Computed values

DFT (PBEsol) predicts that Ag2Ga2S3Te (space group C2) (biaxially strained by -1.5% in the (010) plane) has a theoretical min. direct gap of 0.728 eV.
r2SCAN0 predicts that ordered In0.4Al0.6N (space group I-4m2) has a theoretical min. direct gap of 3.252 eV.
Experiment gives unstrained WSe2 (P63/mmc) a smallest direct gap of 1.62 eV (spectroscopic ellipsometry). r2SCAN+D3(BJ) gives 2H-WSe2 (space group P63/mmc) (-1.5% uniaxial strain along [11-20]) a theoretical min. direct gap of 1.685 eV.
In experiments on Ga3P2Sb (alloy, F-43m), the band gap is 1.65 eV (film). HISS+SOC gives Ga3P2Sb (space group P3m1) a theoretical min. direct gap of 0.551 eV.
HSE06 hybrid DFT gives AlCsS2 (space group Ama2) a theoretical min. direct gap of 4.238 eV.
HSE06 hybrid DFT gives AlIrOsZr (space group F-43m) (at the lattice parameters of TiOsIrAl) a theoretical min. direct gap of 1.360 eV.
HSE06 hybrid DFT gives In2Ga2AlP5 (space group R3m) a theoretical min. direct gap of 1.762 eV.
r2SCAN meta-GGA gives BaI6K2Sr (space group R3) (biaxially strained by -1% in the (0001) plane) a theoretical min. direct gap of 4.817 eV.
HSE06 hybrid DFT gives LiBaP (space group P4/nmm) a theoretical min. direct gap of 0.856 eV.
HSE12+SOC gives MgS4Se2Zn5 (space group P3m1) (at the lattice parameters of CdZn5S4Se2) a theoretical min. direct gap of 2.914 eV.
HSE06+D3(BJ) predicts that Br8MgPb2Zn (space group C2/m) (-4.5% [010] uniaxial strain, lateral dimensions fixed) has a theoretical min. direct gap of 3.557 eV, an energy relative to the unstrained structure of 9.527 meV per atom and an axial stress under uniaxial loading (tensile positive) of -2.437 GPa.
TM predicts that Ag2Cl6KY (space group R-3) has a theoretical min. direct gap of 3.389 eV.
DD-r2SCANH predicts that Ac2O3 (space group P-3m1) (at p = 12 GPa) has a theoretical min. direct gap of 6.064 eV.
r2SCAN meta-GGA predicts that ordered Ga0.625In0.375P (space group P3m1) has a theoretical min. direct gap of 1.044 eV.
r2SCAN meta-GGA gives CN (space group Pnnm) (biaxially strained by -1.5% in the (010) plane) a theoretical min. direct gap of 5.207 eV.
HSE06 hybrid DFT predicts that LaO2 (space group C2/m) has a theoretical min. direct gap of 5.492 eV.